{"compound": "SrGeVO4", "space_group": "Pnma", "method": "DFT (r2SCAN)", "net magnetic moment [μB per atom]": 0.00}
{"compound": "CdSnSbBi", "space_group": "R3m", "method": "DFT-PBE", "formation energy [eV per atom]": 0.12}
{"compound": "tetragonal AlNbO4", "space_group": "I41/a, no. 88", "method": "HSE06@PBE", "calculated smallest direct gap [eV]": 5.093}
{"compound": "SnGeSTe", "space_group": "R3m", "system": "-2.4% biaxial strain in the (0001) plane", "method": "DFT-PBEsol", "energy relative to the unstrained cell [meV/atom]": 8.719, "mean in-plane stress, positive in tension [GPa]": -2.289}
{"compound": "B19 MoIr", "space_group": "Pmma, no. 51", "method": "DFT (r2SCAN)", "volume [Å³ per atom]": 14.8, "experiment": "volume = 14.64 Å³/atom (diffraction)"}
{"compound": "HfSnSi2O8", "space_group": "I-4m2", "system": "-1% biaxial strain in the (001) plane", "method": "DFT-PBEsol", "lattice constant a [Å]": 6.476, "lattice constant c [Å]": 6.054, "density [g/cm³]": 6.297, "mean distance to the nearest neighbour [Å]": 1.707, "shortest distance from Hf to its first shell of neighbours [Å]": 2.069, "longest distance from Hf to its first shell of neighbours [Å]": 2.252}
{"compound": "tetragonal ordered Ga0.75In0.125Al0.125N", "space_group": "P-42m, no. 111", "system": "+0.5% (001) biaxial strain", "method": "DFT-PBEsol", "strain normal to the (001) plane [%]": -0.564}
{"compound": "tetragonal SrPbTi2O6", "space_group": "I-42m, no. 121", "system": "+1% (001) biaxial strain", "method": "DFT-PBE", "mean electron effective mass [electron masses]": 0.62}
{"compound": "monoclinic PbHg3Se2Te2", "space_group": "Cm, no. 8", "method": "DFT-PBEsol", "calculated band gap [eV]": 0.24}
{"compound": "monoclinic ordered AgAlSe1.5Te0.5", "space_group": "C2, no. 5", "method": "mBJ", "mean electron effective mass [electron masses]": 0.20}
{"compound": "Ni3InN", "space_group": "Pm-3m", "method": "DFT-PBE", "remark": "doubtful", "density of states at the Fermi level [states/eV per atom]": 0.411}
{"compound": "orthorhombic HfNbC2", "space_group": "Pmmn, no. 59", "method": "DFT-PBE", "density of states within about 0.4 eV of the Fermi level [states/eV per atom]": 0.300}